## double perovskite Ba2NiMoO6
PBEsol results
volume: 12.7 Å³/atom
experiment: volume 13.03 Å³/atom (diffraction)

## PdV2O4 in Imma, orthorhombic
PBE+U results
volume: 11.9 Å³/atom

## K5NaTe3 in P-62m, hexagonal
vdW-DF2 results
volume: 43.8 Å³/atom

## cubic PbZrO3 in Pm-3m
r2SCAN results
volume: 14.4 Å³/atom
experiment: PbZrO3 (Pbam): volume 14.25 Å³/atom (300 K, diffraction)

## TiWN2 in R-3m, at 16 GPa
PET-OMAD-S (machine-learned potential) results
volume: 9.2 Å³/atom

## TiNbMo2N4 in Cm, monoclinic
PBEsol results
volume: 9.9 Å³/atom

## TiAl in P-6m2, hexagonal, (0001) in-plane biaxial strain of +2%
PBE results
volume: 17.2 Å³/atom

## zincblende SiGe
PBE results
volume: 22.0 Å³/atom

## purple gold (AuAl2), +1% [111] uniaxial strain
optB88-vdW results
volume: 19.2 Å³/atom
experiment: unstrained AuAl2 (Fm-3m): volume 18.00 Å³/atom (diffraction)

## KNi2P4 in Fddd
PBE results
volume: 17.1 Å³/atom

## LiInS2 in P3m1
MACE-MPA-0 (machine-learned potential) results
volume: 23.7 Å³/atom
experiment: LiInS2 (Pna21): volume 22.43 Å³/atom (diffraction)

## PtMoSe3Te in P3m1, trigonal
PBE+D3(BJ) results
volume: 20.9 Å³/atom

## half-Heusler TiCoSb, +2.4% [110] uniaxial strain
optB88-vdW results
volume: 17.2 Å³/atom

## Ga3V3N8 in Pm, +3% uniaxial strain along [001]
PET-OMat-S (machine-learned potential) results
volume: 13.0 Å³/atom

## Ca in Fm-3m, at 8 GPa
PBE results
volume: 31.4 Å³/atom

## γ-MoC in P-6m2
MACE-MPA-0 (machine-learned potential) results
volume: 10.3 Å³/atom